According to DFT-PBE, a neutral As vacancy (next to 2 Ga and 2 In) in In4Ga3As7 (P1) (28-atom cell) has a theoretical max. energy gap near EF of 0.449 eV and a theoretical energy gap between occupied and unoccupied states of 0.000 eV.
At the PET-MAD-S 1.6 (machine-learned potential) level, the (11-20) wurtzite AlSb surface (6.5 Å film) shows a surface energy γ of 0.61 J m-2.
At the AM05 level, the (11-20) SrZn2Sb2 surface (No. 164) (6.7 Å film) (remark: doubtful: it includes the strain energy of another functional's geometry) shows a surface energy γ of 0.52 J m-2.
At the DFT-PBEsol level, Fe2O3 (No. 167) shows a lattice parameter a of 4.712 angstrom, a c-axis lattice parameter of 13.21 angstrom, a density ρ of 6.265 g/cm^3, an average distance from each atom to its closest neighbor of 1.871 angstrom and a separation of the closest pair of atoms of 1.871 angstrom. Experiment gives Fe2O3 (hematite, R-3c) a density of 5200 kg/m³ (293 K).
According to DFT-PBEsol, InAlAsSb (P3m1) has a lattice parameter a of 4.318 angstrom and a c-axis lattice parameter of 7.083 angstrom.
At the DFT (LDA) level, the (001) surface of NbW (P21/m) (21.2 Å film) shows a work function of 3.56 eV.
According to DFT-PBE, GeSi2N4 (No. 11) has a lattice parameter a of 7.788 angstrom, a cell parameter along the b axis of 2.983 angstrom, a c-axis lattice parameter of 7.819 angstrom, a density ρ of 3.888 g/cm^3, an average distance from each atom to its closest neighbor of 1.757 angstrom and a conventional unit-cell parameter β of 119.7 degrees.
According to vdW-DF, the (010) HfTiNbN3 surface (No. 44) (4.4 Å film) (remark: doubtful: it includes the strain energy of another functional's geometry) has a surface energy γ of 1.24 J m-2.
At the DFT-PBE level, substitutional Ba on the K site (6-fold site) in Rb2K2OBr2 (No. 44) (25% Ba) shows a theoretical max. energy gap near EF of 0.796 eV and a theoretical energy gap between occupied and unoccupied states of 0.000 eV.
At the PBE+D3(BJ) level, a nanosheet of In2GaSe2S (No. 8) (1 layer) shows a conduction band minimum below the vacuum level of 4.46 eV.
At the DFT-PBE level, the neutral Se vacancy in a sheet of ordered GeS0.5Se0.5 (32-atom cell) shows a theoretical max. energy gap near EF of 0.979 eV and a theoretical energy gap between occupied and unoccupied states of 0.979 eV.
At the DFT-PBE level, Na4SeSO8 (F222) shows a heat of formation of -1.46 eV/atom.
At the DFT (r2SCAN) level, the (11-20) surface of Mg4SSe3 (P-6m2) (8.9 Å film) shows a surface energy γ of 0.48 J m-2.
At the DFT-PBE level, a (100)-oriented slab of TiSi (about 11 Å thick) (remark: doubtful) shows a DOS within ~0.2 eV of EF of 0.642 states/eV per atom.
At the DFT-PBEsol level, NiCu (Pm-3m) shows a Fermi-surface average of vF of 2.101 10⁵ m/s and a max. atomic spin moment ms of 0.166 Bohr magnetons.
According to HSE06@PBE, a nanosheet of ordered In0.5Ga0.5Se (No. 186) (1 layer) has a theoretical minimum vertical band gap of 2.424 eV.
At the r²SCAN+D3(BJ) level, a sheet of Mo2S3Te (Cm) (1 layer) (remark: doubtful) shows an ionisation energy of 6.16 eV.
According to DFT-PBE, the (11-20) surface of GaAlPSb (P3m1) (6.1 Å film) has a surface energy γ of 0.46 J m-2.
According to DFT-PBE, L10 MnGa (No. 123) has a total magnetic moment per atom of 1.21 μB/atom.
According to DFT-PBEsol, a neutral Cu vacancy (site 1 of 2) in 4H-Cu (36-atom cell) has a DOS within ~0.4 eV of EF of 0.291 states/eV per atom.
At the DFT-PBE level, wurtzite InSb (No. 186) shows a cell volume per atom of 36.5 Å3/atom. When InSb (F-43m) is measured, the volume is 33.98 Å³/atom (diffraction).
According to DFT (LDA), a nanosheet of MoSeTe (No. 186) (2 layers) (remark: doubtful) has a conduction band minimum below the vacuum level of 5.01 eV.
According to PW91, the (110) surface of PbBi (P4/mmm) (10.0 Å film) has a work function of 3.75 eV.
According to PET-OMAD-S (machine-learned potential), Ga2TeS2 (P1) has a cell volume per atom of 25.3 Å3/atom.